How well do first-principles methods describe YB2C2 (P4/mbm)?

### Young's modulus
| source | value | notes |
|---|---|---|
| measured | 207 GPa | polycrystal |
| DFT (PBEsol) | 321.7 GPa | calculated |
| r2SCAN+rVV10 | 324 GPa | calculated |
| PET-OMAD-S (machine-learned potential) | 321.4 GPa | calculated |
| r2SCAN meta-GGA | 318 GPa | calculated |
| PET-MAD-S 1.6 (machine-learned potential) | 261.2 GPa | calculated |

### Lattice constant a
| source | value | notes |
|---|---|---|
| measured | 5.351 Å | powder X-ray diffraction |
| DFT (PBEsol) | 5.327 Å | calculated |
| DFT (PBE) | 5.349 Å | calculated |
| r2SCAN meta-GGA | 5.334 Å | calculated |

### Band gap
| source | value | notes |
|---|---|---|
| measured | 0 eV | a metal, no gap |
| HSE06 hybrid DFT | 0.00 eV | calculated |
| r2SCAN meta-GGA | 0.00 eV | calculated |
| DFT (PBEsol) | 0.00 eV | calculated |
| revTPSS | 0.00 eV | calculated |
| DFT (PBE) | 0.00 eV | calculated |
| MS-B86bl | 0.00 eV | calculated |
| optB88-vdW | 0.00 eV | calculated |
| DFT-LDA | 0.00 eV | calculated |
| optB86b-vdW | 0.00 eV | calculated |
| TPSS | 0.00 eV | calculated |
| r2SCAN+rVV10 | 0.00 eV | calculated |
| SCAN | 0.00 eV | calculated |

### Shear modulus
| source | value | notes |
|---|---|---|
| measured | 87 GPa | polycrystal |
| r2SCAN meta-GGA | 131 GPa | calculated |
| r2SCAN+rVV10 | 133 GPa | calculated |
| PET-MAD-S 1.6 (machine-learned potential) | 104.1 GPa | calculated |
| DFT (PBEsol) | 132.7 GPa | calculated |
| PET-OMAD-S (machine-learned potential) | 132.8 GPa | calculated |

### Electron-phonon coupling
| source | value | notes |
|---|---|---|
| measured | 0.4 | polycrystal, by McMillan's formula, McMillan formula with Tc = 1.0 K |
| DFT (PBEsol) | 0.433 | calculated |
| r2SCAN meta-GGA | 0.5 | calculated |
| linear response in PBEsol | 0.42 | calculated |
| linear response in r2SCAN | 0.5 | calculated |

### Lattice constant c
| source | value | notes |
|---|---|---|
| measured | 3.561 Å | powder X-ray diffraction |
| measured | 3.551 Å | polycrystal, powder X-ray diffraction |
| DFT (PBE) | 3.575 Å | calculated |
| DFT (PBEsol) | 3.494 Å | calculated |
| r2SCAN meta-GGA | 3.584 Å | calculated |

### Bulk modulus
| source | value | notes |
|---|---|---|
| measured | 116 GPa | polycrystal |
| r2SCAN meta-GGA | 185 GPa | calculated |
| PET-OMAD-S (machine-learned potential) | 184.6 GPa | calculated |
| DFT (PBEsol) | 186 GPa | calculated |
| PET-MAD-S 1.6 (machine-learned potential) | 177.8 GPa | calculated |
| r2SCAN+rVV10 | 188 GPa | calculated |

### Debye temperature
| source | value | notes |
|---|---|---|
| measured | 680 K | polycrystal, calorimetric, T^3 term of the heat capacity |
| r2SCAN meta-GGA | 828.9 K | calculated |
| PET-OMAD-S (machine-learned potential) | 832 K | calculated |
| DFT (PBEsol) | 832.1 K | calculated |
| PET-MAD-S 1.6 (machine-learned potential) | 745.6 K | calculated |

### Superconducting temperature
| source | value | notes |
|---|---|---|
| measured | 1 K | by heat capacity, on a textured polycrystal |
| anisotropic Eliashberg theory in PBEsol | 1.1 K | calculated |
| r2SCAN, by McMillan's formula | 3.2 K | calculated |
| isotropic Eliashberg theory in PBEsol | 1 K | calculated |
| anisotropic Eliashberg theory in r2SCAN | 2.8 K | calculated |
| isotropic Eliashberg theory in r2SCAN | 2.7 K | calculated |
| r2SCAN, by Allen and Dynes formula | 3.3 K | calculated |
| r2SCAN meta-GGA | 2.7 K | calculated |